crystal; space group; case; functional; remark; calculated band-gap energy [eV]; experimental value
rutile hafnium oxide; P4₂/mnm; -; PBE0@PBE; -; 6.44; HfO2 (phase not stated): band gap = 5.8 eV
HfZrTi2O8; C2/m; -; DFT-HSE06; -; 3.59; -
PdSeO3; -; sheet, +3% biaxial strain in its plane; DFT-HSE06; -; 3.12; -
RuCo2NiSi8; P2/m; +1% biaxial strain in the (001) plane; DFT-PBE; -; 0.00; -
wurtzite aluminum phosphide; -; -; r2SCAN+D3(BJ); -; 2.30; AlP (F-43m): band gap = 2.5 eV (0 K)
LiCl; P63mc; +0.8% uniaxial strain along [0001]; PBE0; -; 8.04; unstrained LiCl (Fm-3m): band gap = 9.33 eV
silver(II) oxide; P4₂/mmc; +1.5% isotropic strain within the (001) plane; DFT-r2SCAN; -; 0.00; unstrained AgO (P21/c): band gap = 1.1 eV (upper end of a quoted experimental range)
wurtzite aluminum nitride; P6₃mc; [112̄0] axis strained by +2%, remaining dimensions unchanged; DFT-PBE; -; 3.83; unstrained AlN (wurtzite, P63mc): band gap = 6.2 eV (298 K)
InAlNSb; Cm; on the lattice of InGaNSb; DFT-PBE; -; 0.00; -
KNbO3; P4mm; -; DFT-HSE06; -; 2.75; -
SrCu₂Ga; R3̄m; ε_[0001] = +1%, uniaxial; DFT-PBEsol; -; 0.00; -
CrAlO₂Cl₂; Pmm2; ε_[010] = +3%, uniaxial; DFT-HSE06; -; 3.71; -
IrSbS; Pca2₁; -; HSEsol; -; 1.75; -
cubic perovskite strontium cobaltite; -; -; PBEsol+U; -; 0.00; -
Mn2STe; Cm; -; r2SCAN+rVV10; -; 0.53; -
MoCrS₂Se₂; P3m1; (0001)-plane biaxial strain: +2.4%, cell clamped out of plane; SCAN; -; 0.00; -
Zr₂TiGeO₈; Cm; at 20 GPa; B3LYP; -; 5.40; -
AuSbS₂; P3m1; -; PBE+D3(BJ); doubtful: so small a gap may close between the k-points; 0.05; -
AlIn₃P₄; P4̄3m; at the lattice parameters of AlIn₃As₄; HSEsol; -; 1.02; AlIn3P4 (alloy, P63mc): band gap = 2.05 eV (nanostructure, 300 K, cathodoluminescence)
Sc3AlN4; P4/mmm; -; HSEsol; -; 1.08; -
SiNiGe; P63/mmc; -; DFT-PBE; -; 0.00; -
Cs₂AuMnCl₆; P3̄m1; -; HSEsol; -; 0.00; -
CsTlCl2; P-3m1; -; GW (G₀W₀@PBE); -; 5.60; -
lead metastannate; Amm2; -; GW (G₀W₀@PBE); -; 1.96; PbSnO3 (Fd-3m): band gap = 2.8 eV (powder, UV-vis diffuse reflectance)